HSE gives a (100)-oriented surface of orthorhombic Cd5S3SeTe [Imm2] (4.3 Å thick layer) an IP of 5.7 eV.
r²SCAN gives a (100)-oriented surface of orthorhombic In3B2PAs4 [Imm2] (3.8 Å thick layer) an IP of 4.4 eV.
rVV10 gives a two-dimensional crystal of orthorhombic MoSSe [Pmmn] (1-layer) an IP of 5.7 eV.
HSE12 gives a (100)-oriented surface of orthorhombic PbCd4Te5 [Imm2] (4.6 Å thick layer) an IP of 6.0 eV.
r²SCAN predicts that a (11-20)-oriented surface of trigonal CaMg2AsSb [P3m1] (13.5 Å thick layer) has an IP of 4.5 eV.
GGA-PBEsol gives a (110)-oriented surface of monoclinic Pb2Sn4S3Se3 [P2/m] (3.6 Å thick layer) an IP of 4.6 eV.
GGA-PBEsol gives a (010)-oriented surface of monoclinic Ba2PdPH [P2_1/m] (6.6 Å thick layer) an IP of 2.7 eV.
In the lab, ZrS2 (P-3m1) shows an ionisation energy of 6.9 eV (single crystal, (001) face, photoemission threshold). r2SCAN+D3(BJ) gives a two-dimensional crystal of rhombohedral ZrS2 [R-3m] (2-layer stack) an IP of 6.8 eV.
r²SCAN gives a (11-20)-oriented surface of hexagonal KBaBi [P6_3/mmc] (12.1 Å thick layer) an IP of 2.7 eV.
GGA-PBEsol gives a (11-20)-oriented surface of rhombohedral SnZrBr6 [R-3] (6.8 Å thick layer) an IP of 6.6 eV.
HISS gives a (110)-oriented surface of triclinic ScSeS [P-1] (11.5 Å thick layer) an IP of 6.9 eV.
HSE predicts that a (110)-oriented surface of orthorhombic Zn3S2Se [Cmc2_1] (7.6 Å thick layer) has an IP of 6.7 eV.
GGA-PBEsol predicts that a (10-11)-oriented surface of trigonal CaZn2Sb2 [P-3m1] (6.8 Å thick layer) has an IP of 4.3 eV.
GGA-PBEsol gives a (111)-oriented surface of vacancy-ordered double perovskite Rb2HfCl6 [Fm-3m] (5.8 Å thick layer) an IP of 7.0 eV.
r2SCAN+D3(BJ) predicts that a two-dimensional crystal of monoclinic PtSe2Br2 [C2/m] (1-layer) has an IP of 6.2 eV.
GGA-PBEsol predicts that a (010)-oriented surface of orthorhombic Sr2OTe [Cmcm] (14.6 Å thick layer) has an IP of 2.4 eV.